DFT results

AlCsO2 (Fd-3m), Sn_Al, 1 of 8 replaced by PBEsol+D3 → net spin moment of the cell 1 μB, largest spin moment on one atom 0.330 μB
Mo2TiWTe8 (P3m1) by r²SCAN → density of states within about 0.4 eV of the Fermi level 0.244 states/eV per atom
MgSnO2I2 (Pmm2) by PBE+D3(BJ) → lattice constant a 3.708 Å, lattice constant b 3.982 Å, lattice constant c 9.012 Å, density 5.350 g/cm³, mean distance to the nearest neighbour 2.348 Å, mean spacing of the layers 9.012 Å
Ta (Im-3m) by PW91 → density of states within about 0.4 eV of the Fermi level 1.281 states/eV per atom, Drude plasma energy (mean over directions) 9.121 eV, resistivity times mean free path, ρλ (mean over directions) 4.109 10⁻¹⁶ Ω m² [observed: plasma energy = 6.2 eV]
ordered Hf0.5Ti0.5O2 (C2/m), (001) surface plane, thickness t = 12.9 Å by GGA-PBEsol → electron affinity 3.59 eV
InGaSe2 (P-3m1), sheet, 3 layers by r²SCAN+D4 (remark: doubtful) → ionization potential 5.83 eV
Ga2In3Al3P6As2 (P1) by PBE0@PBE → calculated band gap 2.53 eV
Sn2SbBr (P-6m2) by GGA-PBEsol → lattice constant a 4.258 Å, lattice constant c 7.840 Å, density 5.923 g/cm³, mean distance to the nearest neighbour 3.096 Å, shortest distance between two atoms 3.046 Å
ZrPtS2Se2 (Pm), sheet, 1 layer by r²SCAN+D3(BJ) → cleavage energy 0.39 J/m²
MnP-type ZrTe (Pnma), (010) surface, 7.6 Å film by GGA-PBE → density of states within about 0.2 eV of the Fermi level 0.643 states/eV per atom
In2GaSe4, neutral Se vacancy (next to 1 Ga) in a sheet, 28-atom cell by GGA-PBEsol → height between the outermost atoms 10.22 Å, largest shift of a host atom 1.378 Å
SnMg2SiN4 (I-4) by r²SCAN → mean electron mass 0.27 electron masses
Sn2SiGeO8 (Pmmm) by r²SCAN → energy of formation -1.97 eV per atom
rock-salt KCl (Fm-3m), V_K^0, 32-atom supercell, Cl-rich conditions by GGA-PBE (remark: doubtful) → defect formation energy 1.21 eV
black As, 2D slab, 5 layers thick by r²SCAN+D3(BJ) → electron affinity 4.23 eV
xenotime YPO4 (I4_1/amd) by HSE06@PBE → calculated widest gap near the Fermi level 7.982 eV, calculated gap between filled and empty levels 7.982 eV [observed: band gap = 8.1 eV]
Bi2Sb2Se5S, 2D slab by LDA (remark: doubtful: it includes the strain energy of another functional's geometry) → energy of formation -0.25 eV per atom
Pd3Ca2Ge (R-3m), Zr_Ca, x_Zr = 12.5% by GGA-PBEsol → density of states within about 0.4 eV of the Fermi level 0.469 states/eV per atom
ordered In0.375Ga0.625Sb (Pm), Sn_Ga (site 4 of 5), 1 of 10 replaced by r²SCAN → calculated gap between filled and empty levels 0.000 eV
ThCr2Si2-type Ru2BaAs2, (101) surface plane, thickness t = 7.8 Å by GGA-PBEsol → surface energy 1.42 J/m²
NbKCl6 (P2_1), Hf_Nb, 1 of 4 replaced by PBE+D3(BJ) → lattice constant a 6.809 Å, lattice constant b 10.10 Å, lattice constant c 6.809 Å, mean distance from the doped site to its 6 nearest neighbours 2.444 Å, change in volume per atom 0.909 %
ordered Sn0.1Si0.4Ge0.5 (Cm), Ga_Si (site 4 of 4), 1 of 12 replaced by PET-OMat-S (machine-learned potential) → substitution energy -0.04 eV
tetrataenite (FeNi), (101) surface plane, thickness t = 8.2 Å by GGA-PBEsol → density of states within about 0.2 eV of the Fermi level 0.918 states/eV per atom, spin polarisation near the Fermi level -63.80 %, largest spin moment on one atom 2.834 μB
sulvanite-type TaCu3S4 by GGA-PBEsol → lattice constant a 5.448 Å [observed: a = 5.514 Å (powder)]
ordered Cd0.5Zn0.5Te (P3m1), (11-20) surface plane, thickness t = 9.0 Å by WC (remark: doubtful: it includes the strain energy of another functional's geometry) → surface energy 0.24 J/m²
InTlI2, 2D slab by GGA-PBEsol → calculated band gap 2.19 eV
phi-AgIn2 (I4/mcm), (101) surface, 11.2 Å film by WC → work function 3.89 eV
Cd3Hg3S3Te2Se (P31m) by Stillinger-Weber (force field) → shear modulus (Hill average) 22.86 GPa, Young's modulus (Hill average) 60.11 GPa, highest zone-centre vibration of the computed cell 334.1 cm⁻¹, energy of mixing from CdHgSTe and CdHgSSe in the P3m1 structure -1.104 meV/atom, Poisson's ratio (Hill average) 0.315, longitudinal speed of sound in a polycrystal 3.544 km/s
NiPtSi2 (Pmc2_1), (010) surface plane, thickness t = 5.9 Å by r²SCAN+SOC → work function 4.80 eV
FeB4 (Pnnm), (010) surface, 5.3 Å film by LDA (remark: doubtful: it includes the strain energy of another functional's geometry) → surface energy 4.51 J/m²
BiSbSTe2 (R3m) by MACE-MPA-0+D3(BJ) (machine-learned potential) → energy of formation -0.23 eV per atom
In2Bi2As3Br3 (Cm) by PBE+D3(BJ) → mean spacing of the layers 9.809 Å